NbAs [Cmcm]
functional: hybrid DFT (HSE06)
theoretical band-gap energy: 0.00 eV
measured: NbAs (I41md): band gap = 0 eV (metallic, no gap)

Cs$_2$CrF$_5$ [P4/mmm, No. 123]
functional: hybrid DFT (HSE06)
theoretical band-gap energy: 4.96 eV

Mn$_4$Co$_2$SnSi [P$\bar{4}$m2, No. 115], at the lattice parameters of Mn$_4$Co$_2$SiGe
functional: DFT (PBEsol)
net magnetic moment μ: 0.75 Bohr magnetons per atom

C4MnNS5 [C2/c]
functional: hybrid DFT (HSE06)
theoretical minimum direct band gap: 2.021 eV
directionally averaged hole effective mass (harmonic mean): 2.651 m_0

Pt$_5$Cu [Cmmm, No. 65]
functional: hybrid DFT (HSE06)
remark: doubtful: it includes the strain energy of another functional's geometry
heat of formation: -0.14 eV per atom

ordered Hf$_{0.5}$Ti$_{0.5}$Ag$_5$ [I4/mmm, No. 139]
functional: optB88-vdW
theoretical band-gap energy: 0.00 eV

Mo$_4$S$_2$Se$_5$Te [P3m1, No. 156]
functional: GFN1-xTB (tight binding)
remark: doubtful: it relaxed to a cell whose proportions differ from the given one's by over 8%
bulk modulus B: 49 GPa

MnNi$_7$ [P$\bar{6}$m2, No. 187]
functional: DFT (PBEsol)
heat of formation: -0.02 eV per atom

V3SeS [Cmcm]
functional: PBEsol+DMFT
largest long-lived d-shell local moment in the paramagnetic state: 0.203 μB
highest instantaneous on-site magnetic moment of the d electrons: 1.875 μB
mass enhancement factor: 1.282

MoCo$_2$Pt [I4/mmm, No. 139], pressure: 2.5 GPa
functional: DFT (PBEsol)
length of lattice vector a: 4.224 Å
unit-cell parameter c: 5.595 Å
ρ$_{calc}$: 13.60 g/cc
average nearest-neighbor distance: 2.533 Å
min. Mo–1NN distance: 2.533 Å
longest Mo–neighbour distance in the first coordination sphere: 2.987 Å

ZrSiS [P4/nmm], -3% biaxial strain in the (110) plane
functional: DFT (PBEsol)
lowest optical phonon frequency at Γ (imaginary shown as negative): 136.2 cm-1

C$_{10}$H$_{18}$ [P2$_1$/c, No. 14], pressure: 2 GPa
functional: r2SCAN+D3(BJ)
directionally averaged hole effective mass (harmonic mean): 1.860 m_0

WMn2B4 [Immm], +1.5% biaxial strain in the (010) plane
functional: MACE-MPA-0 (machine-learned potential)
strain energy: 6.749 meV per atom
average in-plane normal stress (+ tensile, − compressive): 8.466 GPa

Hf4TaSe8Te2 [P3m1]
functional: rev-vdW-DF2
cell volume per atom: 25.2 Å3/atom

USn3 [P4/mmm], +4.5% biaxial strain in the (110) plane
functional: DFT (PBEsol)
strain along the (110) plane normal: -2.299 %

Pb$_3$ZnTaNbO$_9$ [P3m1, No. 156]
functional: DFT (r2SCAN)
remark: doubtful
average electron effective mass: 0.51 m_0

Hf2TiCrN4 [Pmm2], +1.6% biaxial strain in the (100) plane
functional: DFT (PBEsol)
density of electronic states g(E) within roughly 0.2 eV on either side of the Fermi level: 0.388 states/eV per atom
spin polarization P close to the Fermi level: -1.79 %
max. atomic spin moment m$_s$: 2.191 μB
strain energy: 8.292 meV per atom
average in-plane normal stress (+ tensile, − compressive): 8.395 GPa

MgBeHg$_2$Te$_4$ [P3m1, No. 156]
functional: DFT (PBEsol)
remark: doubtful: the gap is so narrow that the bands may be inverted
average electron effective mass: 0.04 m_0

Co$_3$Ni [P$\bar{6}$m2, No. 187], +1% (0001) biaxial strain, out-of-plane dimension fixed
functional: r2SCAN-L
density of electronic states g(E) within roughly 0.2 eV on either side of the Fermi level: 0.906 states/eV per atom
average electron speed at the Fermi level: 3.161 10⁵ m/s
spin polarization P close to the Fermi level: -68.80 %
max. atomic spin moment m$_s$: 1.739 μB
strain energy: 2.364 meV per atom
average in-plane normal stress (+ tensile, − compressive): 5.099 GPa

Ti$_2$VMoC$_4$ [C2/m, No. 12]
functional: DFT (r2SCAN)
density of electronic states g(E) within roughly 0.2 eV on either side of the Fermi level: 0.388 states/eV per atom
Voigt–Reuss–Hill shear modulus: 216.3 GPa
Young's modulus (Voigt–Reuss–Hill average): 523.3 GPa
polycrystalline Poisson's ratio ν (Hill average): 0.209
longitudinal wave velocity of the polycrystalline aggregate: 9.794 km/s
S-wave velocity of the polycrystalline material: 5.938 km/s

Zr$_4$N$_4$BrClI$_2$ [C2, No. 5]
functional: rev-vdW-DF2
theoretical band-gap energy: 1.73 eV

SnS (tin monosulfide) [Imm2, No. 44]
functional: vdW-DF3-opt1
cell volume per atom: 24.2 Å3/atom
measured: SnS (Pnma): volume = 24.54 Å³/atom (diffraction)

Cd4HgZnTe6 [P3m1], +1% uniaxial strain along [0001]
functional: DFT (PBEsol)
remark: doubtful: the gap is so narrow that the bands may be inverted
average electron effective mass: 0.03 m_0

Ni$_2$Cu$_4$Al [R3m, No. 160], (0001) in-plane biaxial strain of -0.8%
functional: HSE03
net magnetic moment μ: 0.17 Bohr magnetons per atom